We ran r2SCAN+rVV10 on CaNO2Ta (P2_12_12_1) and found that its enthalpy of formation is -2.73 eV atom⁻¹.

We ran r2SCAN+rVV10 on Cs3(PF6)2I (R-3c) and found that its enthalpy of formation is -2.93 eV atom⁻¹.

We ran r²SCAN on AlF4K (Ima2) and found that its enthalpy of formation is -3.63 eV atom⁻¹.

We ran r²SCAN on Li2Zr2NbN4 (R-3m) and found that its enthalpy of formation is -1.41 eV atom⁻¹.

When SrGeN (P4/nmm) is calculated with r²SCAN, the enthalpy of formation is -0.68 eV atom⁻¹.

When antiperovskite BiNSr3 is calculated with r2SCAN+rVV10, the enthalpy of formation is -1.11 eV atom⁻¹.

When Mg4S5Yb (I4/m) is calculated with r²SCAN, the enthalpy of formation is -1.79 eV atom⁻¹.

We ran r2SCAN+rVV10 on AgSe2Sm (P3m1) and found that its enthalpy of formation is -1.39 eV atom⁻¹.

We ran r²SCAN on SrPbTi2O6 (Pmc21) and found that its enthalpy of formation is -2.99 eV atom⁻¹.

When AlLiMo2O8 (R-3) is calculated with r2SCAN+U, the enthalpy of formation is -2.27 eV atom⁻¹.

We ran r²SCAN on Ca2Nb2O7 (Cc) and found that its enthalpy of formation is -3.16 eV atom⁻¹. Measurements on Ca2Nb2O7 (P21) find a formation enthalpy of -3346 kJ/mol (298.15 K).

We ran r2SCAN+rVV10 on zinc-blende MgSe (F-43m) and found that its enthalpy of formation is -1.45 eV atom⁻¹. As measured, MgSe (phase not stated) has a formation enthalpy of -272.9 kJ/mol.

When BaPd2Si (Pmmn) is calculated with r²SCAN, the enthalpy of formation is -0.75 eV atom⁻¹.

We ran r²SCAN on CsMgH3 (R-3m) and found that its enthalpy of formation is -0.34 eV atom⁻¹.

We ran r²SCAN on H2O4RbTa (Pnma) and found that its enthalpy of formation is -2.17 eV atom⁻¹.

We ran r2SCAN+rVV10 on Ge2Se3Zn (R3m) and found that its enthalpy of formation is -0.36 eV atom⁻¹.

We ran optB86b-vdW on Br5HIZr2 (Pm) and found that its enthalpy of formation is -1.15 eV atom⁻¹.

We ran r2SCAN+rVV10 on Ba4Cl2O3 (P-62m) and found that its enthalpy of formation is -2.73 eV atom⁻¹.

We ran r2SCAN+rVV10 on Cl3HS3Zr2 (Cm) and found that its enthalpy of formation is -1.63 eV atom⁻¹.

When LaCdGa (P63mc) is calculated with PBEsol, the enthalpy of formation is -0.54 eV atom⁻¹.

We ran r²SCAN on Rh2ScTa (Fm-3m) and found that its enthalpy of formation is -0.65 eV atom⁻¹.

We ran r²SCAN on CaCu2Si2 (I4/mmm) and found that its enthalpy of formation is -0.44 eV atom⁻¹.

We ran PBEsol on Mo7Sc (Im-3m) and found that its enthalpy of formation is 0.04 eV atom⁻¹.

We ran r²SCAN on IrSiV (Pnma) and found that its enthalpy of formation is -0.80 eV atom⁻¹.

When CsCu3Te2 (C2/m) is calculated with r²SCAN, the enthalpy of formation is -0.41 eV atom⁻¹.

We ran r2SCAN+rVV10 on MoO4Tl2 (P2_12_12_1) and found that its enthalpy of formation is -1.67 eV atom⁻¹.

We ran r2SCAN+D4 on kermesite (OS2Sb2) and found that its enthalpy of formation is -0.65 eV atom⁻¹.

We ran r2SCAN+D3 on AsBr6Sb (P31c) and found that its enthalpy of formation is -0.56 eV atom⁻¹.

We ran r2SCAN+rVV10 on Bi2BrCl5 (C2) and found that its enthalpy of formation is -1.13 eV atom⁻¹.

When Pb2Pt3Se2 (Cmcm) is calculated with r2SCAN+rVV10, the enthalpy of formation is -0.40 eV atom⁻¹.

We ran r²SCAN on AsCsRu (P4/nmm) and found that its enthalpy of formation is -0.45 eV atom⁻¹.

We ran r²SCAN on AsGe2Li3Sc3 (P-62m) and found that its enthalpy of formation is -0.85 eV atom⁻¹.